Compound	Space group	Case	Theory	Remark	Average volume per atom [Å^3/atom]	lab value
Y4SiGeTe2	Imma	Imma order with 62% unlike pairs	PET-OMAD-S (machine-learned potential)	-	26.3	-
Ca2SrBaSe8	P422, no. 89	-	r²SCAN	-	27.2	-
Zr4HfSiN2	P-6m2	-	LDA	-	15.9	-
Sn4WC5	P3m1, no. 156	-	BEEF-vdW	-	15.9	-
Zn6CoLa	P4/mmm, no. 123	-	HSE03	not the ground state	18.8	-
CeAg2N2	P-3m1, no. 164	+2.4% biaxial strain in the (0001) plane	MACE-MPA-0 (machine-learned potential)	-	16.0	-
SnAl3IrY3Ge	P-6, no. 174	-0.75% uniaxial strain along [11-20]	HSE06	-	20.5	-
SiH4	C2/c, no. 15	at 8 GPa	rev-vdW-DF2	doubtful: two programs disagree under rev-vdW-DF2	7.8	-
FeV	P4/mmm, no. 123	-	PET-OMat-S (machine-learned potential)	-	11.9	FeV (Pm-3m): volume 12.32 Å³/atom (diffraction)
CoErC	P42/mmc, no. 131	-	MACE-MPA-0 (machine-learned potential)	-	14.7	-
CoPdSi	P4/nmm	-	GGA-PBEsol	-	13.3	-
CuPN2	I-42d, no. 122	+2.4% biaxial strain in the (001) plane	r²SCAN	-	9.8	-
GaCd2NaO4	I-42m, no. 121	-	LDA	-	14.1	-
Li3Pt3Ca5Sr	Cm, no. 8	-	HSE06	-	28.9	-
WMoIr2Co4	Amm2	-	r²SCAN	-	12.7	-
TeSe	P1, no. 1	-	AM05	-	28.5	-
MnZnAsO	P4/nmm, no. 129	spins parallel	GGA-PBEsol	-	17.2	-
GaSb3S3Te3	Pm, no. 6	-1.5% uniaxial strain along [010]	r²SCAN+D3(BJ)	-	27.3	-
Co9WVTi	R3m, no. 160	-3.6% biaxial strain in the (11-20) plane	PET-OMat-S (machine-learned potential)	-	10.8	-
Pb5Au2	R-3m, no. 166	at 0.5 GPa	HSE06	-	28.9	-
Cr3Ge5Se2Te6	Cm, no. 8	-	GGA-PBEsol	-	23.3	-
C22H18B2	P21/c, no. 14	at 4 GPa	PET-OMat-S+D3(BJ) (machine-learned potential)	doubtful: it relaxed to a cell whose proportions differ from the given one's by over 8%	7.5	C22H18B2 (P21/c) at ambient pressure: volume 9.31 Å³/atom (108 K, diffraction)
Au2KPO4	I-42m, no. 121	-	SevenNet-0 (machine-learned potential)	-	15.3	-
Ni2CoFe	I4/mmm, no. 139	-	r²SCAN	-	10.9	-